First-principles data

Crystal & Symmetry & System & Method & Remark & Result & observed \\
\hline
In$_2$GaP$_2$As & P3m1 & in the In$_2$GaP$_2$Sb lattice & LDA & - & Voigt–Reuss–Hill shear modulus 34.79 GPa; Hill-averaged Young's modulus 84.64 GPa; C$_{11}$ 100.7 GPa; C$_{12}$ 26.71 GPa; C$_{13}$ 20.64 GPa; C$_{33}$ 110.7 GPa & - \\
Zn4Se3Te & Pmm2 & - & PET-MAD-S 1.6 (machine-learned potential) & - & Voigt–Reuss–Hill shear modulus 28.37 GPa; Hill-averaged Young's modulus 72.83 GPa; ν$_{VRH}$ 0.284; longitudinal wave speed c$_L$ in a polycrystal 4.174 km/s; transverse sound velocity v$_t$ of the polycrystalline aggregate 2.294 km/s; Θ$_D$ (elastic) 263.5 K & - \\
ZrTiN & Pmn2$_1$ & - & PET-OMAD-S (machine-learned potential) & - & Voigt–Reuss–Hill shear modulus 119.6 GPa; Hill-averaged Young's modulus 294.0 GPa & - \\
La2FeAl3 & R-3m & - & PET-OMat-S (machine-learned potential) & - & Voigt–Reuss–Hill shear modulus 38.58 GPa; Hill-averaged Young's modulus 98.03 GPa; C$_{11}$ 119.3 GPa; C$_{12}$ 45.41 GPa; C$_{13}$ 47.67 GPa; C$_{33}$ 120.8 GPa & - \\
SnGe & P6$_3$/mmc & - & PET-MAD-S 1.6 (machine-learned potential) & - & Voigt–Reuss–Hill shear modulus 8.37 GPa; Hill-averaged Young's modulus 23.92 GPa; energy per atom referenced to the P$\bar{3}$m1 structure 199.8 meV per atom; ν$_{VRH}$ 0.428; longitudinal wave speed c$_L$ in a polycrystal 3.208 km/s; transverse sound velocity v$_t$ of the polycrystalline aggregate 1.137 km/s & - \\
Sn$_2$CSi$_5$ & Cmm2 & - & MACE-MPA-0 (machine-learned potential) & - & Voigt–Reuss–Hill shear modulus 23.97 GPa; Hill-averaged Young's modulus 64.13 GPa; ν$_{VRH}$ 0.338; Vickers hardness (empirical model) 3.620 GPa; longitudinal wave speed c$_L$ in a polycrystal 5.006 km/s; transverse sound velocity v$_t$ of the polycrystalline aggregate 2.479 km/s & - \\
Pb$_3$S$_2$Se & I4/mmm & - & PBEsol & - & Voigt–Reuss–Hill shear modulus 31.64 GPa; Hill-averaged Young's modulus 80.22 GPa; C$_{11}$ 98.39 GPa; C$_{12}$ 60.27 GPa; C$_{13}$ 14.14 GPa; C$_{33}$ 144.4 GPa & - \\
Al4Te2SeS & Pm & - & MACE-MPA-0 (machine-learned potential) & - & Voigt–Reuss–Hill shear modulus 14.97 GPa; Hill-averaged Young's modulus 38.73 GPa; ν$_{VRH}$ 0.293; longitudinal wave speed c$_L$ in a polycrystal 3.893 km/s; transverse sound velocity v$_t$ of the polycrystalline aggregate 2.105 km/s; Θ$_D$ (elastic) 227.3 K & - \\
ZrPtS$_2$Se$_2$ & P2/m & - & GFN1-xTB (tight binding) & doubtful: it relaxed to a cell whose proportions differ from the given one's by over 8% & Voigt–Reuss–Hill shear modulus 16.99 GPa; Hill-averaged Young's modulus 45.12 GPa; ν$_{VRH}$ 0.328 & - \\
Si2N2O & Cmc21 & - & r2SCAN & - & Voigt–Reuss–Hill shear modulus 101.9 GPa; Hill-averaged Young's modulus 244.5 GPa; ν$_{VRH}$ 0.200; longitudinal wave speed c$_L$ in a polycrystal 9.842 km/s; transverse sound velocity v$_t$ of the polycrystalline aggregate 6.028 km/s & shear modulus 92 GPa (ceramic, hot-pressed), Young's modulus 220 GPa (ceramic, hot-pressed), Poisson's ratio 0.2 (ceramic, extrapolated to zero porosity, MgO additive, ultrasonic phase comparison) \\
CoFeNi & P3m1 & - & MACE-MPA-0 (machine-learned potential) & - & Voigt–Reuss–Hill shear modulus 65.62 GPa; Hill-averaged Young's modulus 173.5 GPa; C$_{11}$ 278.2 GPa; C$_{12}$ 114.2 GPa; C$_{13}$ 92.31 GPa; C$_{33}$ 309.8 GPa & CoFeNi (Fm-3m): shear modulus 60 GPa (polycrystal), Young's modulus 162 GPa (polycrystal) \\
boron nitride (BN) & P$\bar{6}$m2 & - & optB88-vdW & - & Voigt–Reuss–Hill shear modulus 96.62 GPa; Hill-averaged Young's modulus 236.2 GPa; C$_{11}$ 890.5 GPa; C$_{12}$ 198.2 GPa; C$_{13}$ -0.38 GPa & BN (cubic, F-43m): shear modulus 409 GPa; BN (phase not stated): Young's modulus 33.9 GPa (ceramic, 296 K, hot-pressed, perpendicular orientation) \\
MnFe2Pt & P-6m2 & - & MACE-MPA-0 (machine-learned potential) & - & Voigt–Reuss–Hill shear modulus 50.47 GPa; Hill-averaged Young's modulus 135.2 GPa; C$_{11}$ 245.2 GPa; C$_{12}$ 138.8 GPa; C$_{13}$ 63.49 GPa; C$_{33}$ 247.1 GPa & - \\
CuPt-ordered InGaAs2 & R3m & - & PBEsol & - & Voigt–Reuss–Hill shear modulus 31.85 GPa; Hill-averaged Young's modulus 81.29 GPa; C$_{11}$ 106.3 GPa; C$_{12}$ 38.94 GPa; C$_{13}$ 33.35 GPa; C$_{33}$ 121.0 GPa & - \\
Sc$_2$AuZnGe$_2$ & Pmm2 & - & MACE-MPA-0 (machine-learned potential) & - & Voigt–Reuss–Hill shear modulus 41.64 GPa; Hill-averaged Young's modulus 107.8 GPa; ν$_{VRH}$ 0.294; longitudinal wave speed c$_L$ in a polycrystal 4.365 km/s; transverse sound velocity v$_t$ of the polycrystalline aggregate 2.358 km/s; Θ$_D$ (elastic) 296.9 K & - \\
Ga$_3$NAs$_2$ & I$\bar{4}$m2 & - & PET-OMat-S (machine-learned potential) & - & Voigt–Reuss–Hill shear modulus 48.31 GPa; Hill-averaged Young's modulus 120.2 GPa; C$_{11}$ 160.6 GPa; C$_{12}$ 26.32 GPa; C$_{13}$ 53.77 GPa; C$_{33}$ 117.9 GPa & - \\
AlSn$_2$N & P6$_3$/mmc & - & PET-OMAD-S (machine-learned potential) & - & Voigt–Reuss–Hill shear modulus 23.66 GPa; Hill-averaged Young's modulus 63.38 GPa; C$_{11}$ 110.2 GPa; C$_{12}$ 51.14 GPa; C$_{13}$ 48.90 GPa; C$_{33}$ 80.67 GPa & - \\
Zr$_2$TiSiO$_8$ & Cmmm & - & SevenNet-l3i5 (machine-learned potential) & - & Voigt–Reuss–Hill shear modulus 103.5 GPa; Hill-averaged Young's modulus 268.8 GPa; ν$_{VRH}$ 0.298; longitudinal wave speed c$_L$ in a polycrystal 8.718 km/s; transverse sound velocity v$_t$ of the polycrystalline aggregate 4.673 km/s; Θ$_D$ (elastic) 692.8 K & - \\
MoW$_2$S$_9$ & Cmmm & - & PET-OMAD-S (machine-learned potential) & - & Voigt–Reuss–Hill shear modulus 35.05 GPa; Hill-averaged Young's modulus 90.70 GPa; ν$_{VRH}$ 0.294; longitudinal wave speed c$_L$ in a polycrystal 5.580 km/s; transverse sound velocity v$_t$ of the polycrystalline aggregate 3.015 km/s; Θ$_D$ (elastic) 334.0 K & - \\
cubic diamond (carbon) & - & - & PBE & - & Voigt–Reuss–Hill shear modulus 523.0 GPa; Hill-averaged Young's modulus 1118 GPa; C$_{11}$ 1055 GPa; C$_{12}$ 120.8 GPa; C$_{44}$ 564.1 GPa & shear modulus 534.3 GPa (diamond, Brillouin scattering), Young's modulus 1200 GPa (diamond, 298 K), C11 1100 GPa (diamond), C12 124 GPa (single crystal, 300 K), C44 576 GPa (cubic, single crystal) \\
Cu$_2$NiAg & R3m & - & EAM (force field) & - & Voigt–Reuss–Hill shear modulus 28.22 GPa; Hill-averaged Young's modulus 78.36 GPa; C$_{11}$ 159.2 GPa; C$_{12}$ 92.81 GPa; C$_{13}$ 86.45 GPa; C$_{33}$ 208.4 GPa & - \\
lithium aluminum tetrafluoride (LiAlF$_4$) & P$\bar{4}$3m & - & PBEsol & - & Voigt–Reuss–Hill shear modulus 15.59 GPa; Hill-averaged Young's modulus 42.16 GPa; C$_{11}$ 55.18 GPa; C$_{12}$ 43.82 GPa; C$_{44}$ 29.77 GPa & - \\
zinc-blende indium(III) phosphide & F$\bar{4}$3m & - & GFN1-xTB (tight binding) & - & Voigt–Reuss–Hill shear modulus 26.03 GPa; Hill-averaged Young's modulus 69.25 GPa; C$_{11}$ 91.42 GPa; C$_{12}$ 56.28 GPa; C$_{44}$ 33.88 GPa; ν$_{VRH}$ 0.330 & shear modulus 34.3 GPa (isotropic average of measured elastic constants), Young's modulus 92 GPa (zincblende, single crystal, 300 K, any direction within (111) plane, derived from measured elastic constants, ultrasound velocity), C11 101.1 GPa (zincblende, 300 K), C12 56.1 GPa (zincblende, 300 K), C44 46 GPa (cubic ZnS structure), Poisson's ratio 0.36 \\
Ge2ZrSnO6 & P4/mmm & - & MACE-MPA-0 (machine-learned potential) & - & Voigt–Reuss–Hill shear modulus 58.40 GPa; Hill-averaged Young's modulus 155.9 GPa; C$_{11}$ 243.7 GPa; C$_{12}$ 151.1 GPa; C$_{13}$ 89.93 GPa; C$_{33}$ 270.1 GPa & - \\